DFT results

Sr2CuTeO6 in I4/m by r²SCAN+U -> B_0 134 GPa
TeY2Zn2 in P-6m2, hexagonal by r²SCAN+rVV10 -> B_0 70 GPa
B3Re7 in P6_3mc, hexagonal by r²SCAN -> B_0 389 GPa [experiment: bulk modulus 391 GPa (synchrotron X-ray diffraction under pressure)]
K3NbO8 in I-42m, tetragonal by r²SCAN -> B_0 38 GPa
Ge2Sb3Si in C2/m, monoclinic by r²SCAN+D4 -> B_0 27 GPa
CNTi4 in Imma, orthorhombic by r²SCAN -> B_0 159 GPa
C4O3Zr8 in C2/m, monoclinic by r²SCAN -> B_0 201 GPa
Zr3W3N in Fd-3m by r²SCAN -> B_0 204 GPa